First-principles data

| crystal | space group | case | theory | calculated band gap [eV] | expt. |
|---|---|---|---|---|---|
| ordered Ga₀.₈Al₀.₂P₀.₈Sb₀.₂ | Cm, monoclinic | - | HSE06 | 1.31 | - |
| cobalt | - | (001) film, about 9 Å thick, with copper in place of the outermost cobalt | PBEsol | 0.00 | - |
| ordered Cd₀.₂Hg₀.₂Zn₀.₆S(11-20) surface | R3m, rhombohedral | 7.8-Å-thick slab | PBEsol | 1.76 | - |
| Bi5 Sb1 Se6 Te3 | - | sheet | r2SCAN+D4 | 0.93 | - |
| In4Te2SeS | Pm | sheet, 2 layers | HSE06@PBE | 1.28 | - |
| Cd1 Pb1 S1 Te1(11-20) surface | R3m, rhombohedral | 8.4-Å-thick slab | HSE06@PBE | 1.79 | - |
| rock-salt lead selenide(110) surface | - | 8.8-Å-thick slab | rSCAN | 1.40 | bulk PbSe (cubic, Fm-3m): band gap 0.27 eV (300 K) |
| Ga1 Ru3 | I4/mmm, tetragonal | - | r2SCAN+rVV10 | 0.00 | - |
| germanium dioxide(001) surface | I4₁/amd, tetragonal | 13.7-Å-thick slab | PBEsol | 0.00 | bulk GeO2 (rutile, P42/mnm): band gap 4.6 eV |
| ordered Hf₀.₅Zr₀.₅S₂ | P2/m, monoclinic | - | LDA (VWN) | 0.56 | - |
| SrCaZrRuO6 | I-4 | - | HSE06 | 0.00 | - |
| SnSi3C4 | P3m1 | (11-20) surface, 8.0 Å film | PBEsol+D3(BJ) | 0.29 | - |
| TaMo3N4 | P-3m1 | (10-10) surface, 12.3 Å film | PBEsol | 0.00 | - |
| Ag2PdSn | Pmmn | (001) surface, 10.3 Å film | LDA | 0.00 | - |
| ordered Cd₀.₅Zn₀.₅Te(110) surface | I-42d, tetragonal | 6.7-Å-thick slab | HSE06@PBE | 2.28 | - |
| InAl3O6 | R3 | - | GW (G0W0@PBE) | 5.58 | - |
| GaPO4 | C2221 | - | HSE06@PBE | 6.51 | GaPO4 (P3121): band gap 7.1 eV |
| β-silicon nitride(0001) surface | P6₃/m, hexagonal | 7.3-Å-thick slab | PBE | 1.92 | bulk Si3N4 (amorphous): band gap 5.0 eV (stoichiometric) |
| ordered In₀.₂Ga₀.₈P₀.₆As₀.₄(11-20) surface | R3m, rhombohedral | 6.0-Å-thick slab | PBE | 0.39 | - |
| zircon-type ZrSiO₄ | - | - | PBE0@PBE | 7.58 | band gap 7.1 eV (estimate from synchrotron-excited luminescence spectra) |
| Mo1 Si1 Sn1(0001) surface | P3₂12, trigonal | 7.0-Å-thick slab | r2SCAN | 0.00 | - |
| Mg1 O5 Sn2(001) surface | Cmcm, orthorhombic | 15.3-Å-thick slab | PBE+D3(BJ) | 0.96 | - |
| Pd1 Ru1 Si2(001) surface | P2₁, monoclinic | 9.4-Å-thick slab | HSE06 | 0.00 | - |
| Al2 In1 P3 | P3m1, trigonal | - | GW (G0W0@PBE) | 1.93 | - |
| ordered Hf₀.₅Zr₀.₅O₂(010) surface | Pc, monoclinic | 15.2-Å-thick slab | HSE06@PBE | 5.18 | - |
| SnPb2CdZnSe5 | Cm | - | HSE06@PBE | 0.84 | - |
| HfC | I4/mmm | - | PBE | 0.00 | - |
| Bi4SeS3I4 | Pm | - | r2SCAN | 2.03 | - |
| potassium molybdate | C2/m, monoclinic | - | PBE0@PBE | 6.87 | - |
| ordered W₀.₅Mo₀.₅S₁.₅Se₀.₅ | Cm, monoclinic | sheet, 1L | r2SCAN+D3(BJ) | 1.82 | - |
| ordered Mg₀.₅Zn₀.₅O(11-20) surface | P3m1, trigonal | 6.6-Å-thick slab | HSE06 | 3.81 | Mg0.5Zn0.5O (alloy): band gap 4.5 eV (film) |
| sodium tellurite | P-3, trigonal | - | HSE06@PBE | 4.45 | - |